Calculated properties

PBE predicts that β-NaS has a volume per atom of 22.6 Å^3/atom. In the lab, NaS (R-3m) shows a volume of 26.23 Å³/atom (diffraction). PET-OMat-S (machine-learned potential) gives fluorite-type LaH2 (Fm-3m) a volume per atom of 15.1 Å^3/atom. In the lab, it shows a volume of 15.17 Å³/atom (diffraction). PET-MAD-S 1.6 (machine-learned potential) predicts that LaPdAl3 (I4mm) has a volume per atom of 20.4 Å^3/atom. rev-vdW-DF2 gives CsPbFBr2 (P4/mmm) (-1.5% uniaxial strain along [110]) a volume per atom of 35.7 Å^3/atom. PBE+U gives Ba2SrCr2O6 (I4/mmm) a volume per atom of 15.2 Å^3/atom. SevenNet-0 (machine-learned potential) gives ordered Sc0.25Ga0.5Al0.25N (P-42m) (at 8 GPa) a volume per atom of 11.6 Å^3/atom. optB86b-vdW gives ordered Ti0.5Zr0.5O2 (P-4m2) a volume per atom of 10.6 Å^3/atom. PET-OMat-S (machine-learned potential) predicts that ordered Mo0.375W0.625N (Cm) has a volume per atom of 10.2 Å^3/atom. PBEsol+D3 predicts that 1T-SnSSe (+2.4% uniaxial strain along [11-20]) has a volume per atom of 23.6 Å^3/atom. r2SCAN predicts that ordered Cd2P3I0.5Cl0.5 (C2) (+0.8% biaxial strain in the (010) plane) has a volume per atom of 23.7 Å^3/atom. PBEsol predicts that Ni2MnIn (Fm-3m) has a volume per atom of 13.2 Å^3/atom. As measured, it has a volume of 13.96 Å³/atom (diffraction). MACE-MPA-0 (machine-learned potential) predicts that Ba2RuMnBi4 (I-4m2) (+1% biaxial strain in the (001) plane) has a volume per atom of 32.0 Å^3/atom. PET-MAD-S 1.6 (machine-learned potential) gives YBi2 (Cmce) a volume per atom of 30.5 Å^3/atom. r2SCAN gives KNaO (F-43m) (at 5 GPa) a volume per atom of 16.4 Å^3/atom. PBEsol gives h-YFeO3 (P6_3/mmc) (remark: not the ground state) a volume per atom of 12.2 Å^3/atom. In the lab, YFeO3 (Pnma) shows a volume of 11.19 Å³/atom (diffraction). PBEsol predicts that Cs2PbO3 (Cmc2_1) has a volume per atom of 22.2 Å^3/atom. PBEsol predicts that Re2ZnAl (P4/mmm) has a volume per atom of 14.3 Å^3/atom. optB88-vdW predicts that Sc3W3As2 (Amm2) (at 2 GPa) has a volume per atom of 17.5 Å^3/atom. PET-OMat-S (machine-learned potential) predicts that Ag2PbHfS4 (C2/m) has a volume per atom of 23.3 Å^3/atom. PBEsol predicts that β-RuP4 has a volume per atom of 15.3 Å^3/atom. As measured, it has a volume of 15.44 Å³/atom (diffraction). LDA predicts that anti-NiAs-type NbN has a volume per atom of 10.3 Å^3/atom. As measured, it has a volume of 10.55 Å³/atom (diffraction). SevenNet-l3i5 (machine-learned potential) predicts that Zr2Fe3Ga (P6_3/mmc) has a volume per atom of 15.0 Å^3/atom. r2SCAN gives Al3As2Sb (I-4m2) a volume per atom of 25.0 Å^3/atom. PBE predicts that IrNiGe2 (Pmn21) has a volume per atom of 15.2 Å^3/atom. PBE gives MoW2NbC4 (Pmm2) a volume per atom of 10.8 Å^3/atom. LAK predicts that ordered Sr0.5Ca0.5TiO3 (Cmcm) has a volume per atom of 11.9 Å^3/atom. rigid-ion Morse (force field) predicts that Sr2ZrSnO6 (I4/m) has a volume per atom of 13.7 Å^3/atom. PET-OMAD-S (machine-learned potential) gives rutile ZnF2 (+1.6% biaxial strain in the (001) plane) a volume per atom of 11.8 Å^3/atom. As measured, unstrained ZnF2 (P42/mnm) has a volume of 11.56 Å³/atom (diffraction). PET-OMat-S (machine-learned potential) gives ordered NiP0.5As0.5 (Amm2) (+1.5% uniaxial strain along [010]) a volume per atom of 13.5 Å^3/atom. PBE predicts that InGe2N (P6_3/mmc) has a volume per atom of 17.6 Å^3/atom. rev-vdW-DF2 predicts that TaMoS3Se (P3m1) (-1% uniaxial strain along [1-100]) has a volume per atom of 19.2 Å^3/atom. SevenNet-l3i5 (machine-learned potential) predicts that La2PtAlSn2 (Imm2) has a volume per atom of 26.8 Å^3/atom.